Simulation summary

| Formula | Space group | System | Theory | Calculated smallest direct gap [eV] | measured |
|---|---|---|---|---|---|
| zirconium platinum sulfide ZrPtS4 | P2/m, monoclinic | -3% isotropic strain within the (100) plane | RPBE | 0.783 | - |
| SnO | Pmn21 | - | GLLB-SC | 2.930 | SnO (P4/nmm): smallest direct gap = 2.27 eV |
| ZnAl2P2I2 | C2, monoclinic | (001)-plane biaxial strain: +2%, cell clamped out of plane | PW91 | 1.495 | - |
| ordered Ga0.75Al0.25N | P-43m, cubic | -0.8% isotropic strain within the (001) plane | HSE06@PBE | 3.682 | Ga0.75Al0.25N (alloy, P63mc): band gap = 3.95 eV (film, 106 nm, 300 K, spectroscopic ellipsometry) |
| wurtzite AlAs | - | - | GW (G0W0@PBE) | 2.562 | AlAs (F-43m): smallest direct gap = 3.13 eV |
| WMoS4 | P-6m2 | -1.2% biaxial strain in the (0001) plane | PBEsol+SOC | 1.491 | unstrained Mo0.5W0.5S2 (alloy, 2H, P63/mmc): smallest direct gap = 1.94 eV (80 K, reflectance spectroscopy) |
| scandium gallium arsenide ScGaAs2 | P3m1, trigonal | - | DFT-HSE06 | 1.542 | - |
| MgCdSn2O6 | R3 | - | DFT-PBE | 1.832 | - |